DFT results

compound & space group & case & functional & remark & result & expt. \\
\hline
GaRu$_2$Mn & R-3m, no. 166 & +0.75% (10-10) biaxial strain & PBEsol & - & magnetization M 0.0 μB per atom & - \\
beta-oxygen (O) & - & +2% equibiaxial strain in (0001), other strain components zero & LDA & doubtful & hole eff. mass (directional harmonic avg.) 3.256 m0 & - \\
chalcopyrite GaCuS$_2$ & - & - & PBEsol & - & effective mass of electrons 0.13 m0 & electron mass 0.13 m_e (phase-shift-difference) \\
FeVMn$_4$Si$_2$N$_2$ & I422, no. 97 & - & r²SCAN & - & D(E) averaged from about 0.2 eV below to about 0.2 eV above E$_F$ 0.555 states/eV per atom; degree of spin polarisation around E$_F$ -7.72 %; highest spin magnetic moment among all atomic sites 2.117 μ_B & - \\
cubic CaSiO$_3$ perovskite & Pm-3m, no. 221 & P = 6 GPa & HSE06 & - & mean atomic volume 9 Å³ per atom & CaSiO3 (P-1) at ambient pressure: volume 12.18 Å³/atom (diffraction) \\
Ni$_2$CoSi$_4$ & R-3m, no. 166 & - & PBEsol & - & D(E) averaged from about 0.2 eV below to about 0.2 eV above E$_F$ 0.387 states/eV per atom & - \\
AlY$_4$As$_5$ & I4/m, no. 87 & - & r²SCAN & - & calculated density 5.320 g/cm3; nearest-neighbor distance averaged over all atoms 2.776 Å; a-axis lattice constant 9.040 Å; lattice constant c 5.785 Å; mean distance between the arsenic site and the 6 closest atoms 2.872 Å & - \\
InScBr$_6$ & Fm-3m, no. 225 & - & PET-MAD-S 1.6+D3(BJ) (machine-learned potential) & - & E$_{form}$ -1.4 eV per atom & - \\
Na2BePbP2 & P3m1 & -2% biaxial strain in the (0001) plane & r2SCAN+D3(BJ) & - & mean atomic volume 21 Å³ per atom & - \\
Cd$_2$PbSeTe$_2$ & P3m1, no. 156 & P = 0.5 GPa & SCAN+rVV10 & - & computed energy gap 0.6 eV & - \\
Zn$_2$LaSrSi$_2$ & C2/c, no. 15 & - & PBEsol & - & D(E) averaged from about 0.4 eV below to about 0.4 eV above E$_F$ 0.493 states/eV per atom; energy relative to the ordered P-3m1 structure 23.46 meV/atom & - \\
Sn$_4$ZnFe$_2$ & R-3m, no. 166 & - & PBEsol & not the ground state & lowest optical phonon frequency at Γ (imaginary shown as negative) 68.42 cm⁻¹ & - \\
Ba2Au6MgTl5 & Pm & - & r²SCAN & - & calculated density 11.46 g/cm3; nearest-neighbor distance averaged over all atoms 2.922 Å; a-axis lattice constant 8.265 Å; b 4.695 Å; lattice constant c 9.344 Å; lattice angle β of the conventional cell 90.16 ° & - \\
CTe$_2$ & P4$_2$/mnm, no. 136 & - & HSE06+D3 & - & computed energy gap 1.7 eV & - \\
Fe2Co & P-3m1 & -1.2% biaxial strain in the (0001) plane & r²SCAN & - & mean atomic volume 11 Å³ per atom & - \\
CdMg$_2$GeO$_4$ & Cm, no. 8 & - & HSE06 & - & computed E$_g$^dir 1.947 eV & - \\
ReW$_2$S$_4$Se$_2$ & Cm, no. 8 & P = 4 GPa & BEEF-vdW & - & D(E) averaged from about 0.2 eV below to about 0.2 eV above E$_F$ 0.478 states/eV per atom & - \\
RhPtMg$_4$ & Cmmm, no. 65 & - & PBEsol & - & mean atomic volume 17 Å³ per atom & - \\
CuLiMgGeSTe$_3$ & P1, no. 1 & - & HSE06 & - & computed E$_g$^dir 1.550 eV; median photon energy hν for optical transitions 5.366 eV & - \\
RbCN & Pmmn, no. 59 & - & HSE06 & - & computed E$_g$^dir 7.145 eV; hole eff. mass (directional harmonic avg.) 3.555 m0; polycrystalline shear modulus in the Voigt-Reuss-Hill approximation 4.54 GPa; E$_{VRH}$ 12.28 GPa; ν (Hill average) 0.352; longitudinal wave speed c$_L$ in a polycrystal 2.944 km/s & - \\
Au2CuSn & Fm-3m & - & WC & - & mean atomic volume 17 Å³ per atom & - \\
ordered Ga$_{0.6}$Al$_{0.4}$P$_{0.8}$As$_{0.2}$ & R3m, no. 160 & +0.5% (0001) biaxial strain & TPSS & - & mean atomic volume 21 Å³ per atom & - \\
La$_4$SeS$_3$O$_4$ & Cm, no. 8 & P = 6 GPa & HSE06@PBE & - & computed energy gap 2.1 eV & - \\
MgAg2SnTe3Se & Cm & Cm order with 50% unlike pairs & r²SCAN & - & a-axis lattice constant 8.875 Å; b 8.971 Å; lattice constant c 7.783 Å; calculated density 5.333 g/cm3; nearest-neighbor distance averaged over all atoms 2.680 Å & - \\
Hg2ZnSb2 & P3m1 & -0.5% biaxial strain in the (0001) plane & PBEsol+D3(BJ) & - & D(E) averaged from about 0.2 eV below to about 0.2 eV above E$_F$ 0.428 states/eV per atom & - \\
MnNdOTe$_2$ & C2/m, no. 12 & - & PET-OMat-S (machine-learned potential) & - & polycrystalline shear modulus in the Voigt-Reuss-Hill approximation 26.59 GPa; E$_{VRH}$ 69.92 GPa; ν (Hill average) 0.315; longitudinal wave speed c$_L$ in a polycrystal 3.806 km/s; speed of sound (shear waves, polycrystal) 1.978 km/s; Θ$_D$ (elastic) 231.8 K & - \\
ordered BaReRhAs$_{1.5}$P$_{0.5}$ & C2, no. 5 & P = 4.5 GPa & r²SCAN & - & D(E) averaged from about 0.2 eV below to about 0.2 eV above E$_F$ 0.351 states/eV per atom & - \\
HfBaSe$_3$ & Amm2, no. 38 & - & HSE06 & - & E$_{form}$ -1.8 eV per atom & - \\
ordered Ga$_{0.75}$Al$_{0.25}$As$_{0.75}$Sb$_{0.25}$ & R3m, no. 160 & - & HSE06 & - & a-axis lattice constant 4.095 Å; lattice constant c 40.22 Å; calculated density 4.970 g/cm3; nearest-neighbor distance averaged over all atoms 2.478 Å; shortest center-to-vertex distance in the Al coordination polyhedron 2.488 Å; largest Al–ligand distance in the first coordination shell 2.663 Å & - \\
SbTaO$_4$ & Cmc2$_1$, no. 36 & - & SevenNet-l3i5 (machine-learned potential) & doubtful & mean atomic volume 14 Å³ per atom & SbTaO4 (Pnna): volume 13.37 Å³/atom (diffraction) \\
C$_{17}$H$_{10}$FN$_3$O$_2$ & P-1, no. 2 & P = 4.5 GPa & PET-OMat-S+D3(BJ) (machine-learned potential) & - & mean atomic volume 8 Å³ per atom & C17H10FN3O2 (P-1) at ambient pressure: volume 10.26 Å³/atom (293 K, diffraction) \\
ordered In$_{0.25}$Ga$_{0.5}$Al$_{0.25}$Sb & I-4, no. 82 & - & HSE06 & - & compression modulus 52 GPa & - \\